Calculated properties

compound; symmetry; case; method; remark; result; experiment
intermetallic NiAg3; P4/mmm; -; DFT (r2SCAN); doubtful; density of states within about 0.2 eV of the Fermi level 0.516 states/eV per atom; -
tungsten molybdenum nitride WMoN; P2/m; +1.5% [010]/[100] shear strain; MACE-MPA-0 (machine-learned potential); -; "energy relative to the unstrained cell 0.723 meV/atom; shear stress 1.295 GPa"; -
rhombohedral LaGaO3; -; under uniaxial strain of +1.5% in the [0001] direction; r2SCAN+D4; -; calculated band gap 4.47 eV; unstrained LaGaO3 (Pnma): band gap 4.4 eV
niobium molybdenum sulfide NbMoS3; P21/m; -; PET-MAD-S 1.6 (machine-learned potential); -; formation energy -1.08 eV per atom; -
Zn4Te3S; P-43m; (001) biaxial strain, ε = -0.8%; rSCAN; -; electron effective mass 0.26 electron masses; -
indium aluminum nitride InAlN2; R-3m; (0001) biaxial strain, ε = +0.5%; optB88-vdW; -; "energy relative to the unstrained cell 0.756 meV/atom; mean in-plane stress, positive in tension 2.204 GPa"; -
ZrGeSi2O8; C2/m; at 4 GPa; DFT (r2SCAN); -; volume 9.3 Å³ per atom; -
potassium lanthanum titanium oxide KLaTi2O6; P4/mmm; +1.2% [100]/[001] shear strain; DFT-LDA; doubtful; hole mass (harmonic mean over directions) 1.321 m_e; -